Simulation summary

PBEsol run on Si3CN4 in Pm, #6 finished: B_0 = 145 GPa
PBEsol run on Pb3Sn3SeS5 in Cm, #8, +0.75% biaxial strain in the (100) plane finished: E(ε) − E(0) = 0.655 meV/atom, mean in-plane stress σ_∥ (positive = tensile) = 0.535 GPa
r2SCAN run on Li4NiZn3 in P4/mmm, #123 finished: density of electronic states g(E) within roughly 0.2 eV on either side of the Fermi level = 0.377 states/eV per atom
LDA run on ordered Ta1.5Nb0.5Co in Fmm2, #42 finished: density of electronic states g(E) within roughly 0.2 eV on either side of the Fermi level = 0.805 states/eV per atom
PBEsol run on SnPbTe2 in R-3m, #166 finished: minimum optical phonon frequency ω_min at the Γ point (imaginary modes negative) = 36.84 1/cm, lattice thermal conductivity at 300 K, averaged over x, y and z = 1.895 W/(m K), phonon thermal conductivity along the c-axis at 300 K = 1.965 W/(m K), mean phonon thermal conductivity κ_ph at 300 K, excluding phonon-isotope scattering = 1.905 W/(m K) [expt.: Pb0.5Sn0.5Te (alloy, Fm-3m): thermal conductivity = 0.77 W/(m K) (295 K, less the electrons' part)]
r2SCAN run on PbZn4Te3Se2 in C2/m, #12 finished: enthalpy of formation = -0.3 eV per atom
PBEsol run on LaZnGe2Si in I4mm, #107 finished: B_0 = 81 GPa
HSE06+D3(BJ) run on Hf3S2SeTe3 in R3, #146 (remark: doubtful: the gap is so narrow that the bands may be crossed or inverted) finished: calculated energy band gap = 0.1 eV
SevenNet-l3i5 (machine-learned potential) run on Hg3Te2I2 in I213, #199 finished: enthalpy of formation = -0.3 eV per atom
LDA run on ordered Ba0.25Ca0.75S in P4/mmm, #123 finished: atomic volume = 24 Å^3/atom
r2SCAN run on Cs2LiInCl6 in P-3m1, #164 finished: m_e* = 0.76 m₀
r2SCAN run on Ba4PbO5 in I4, +3% biaxial strain in the (001) plane, other dimensions held finished: average nearest-neighbor distance = 2.638 Å, shortest center-to-vertex distance in the Pb coordination polyhedron = 2.148 Å, longest Pb bond length in the first coordination shell = 2.148 Å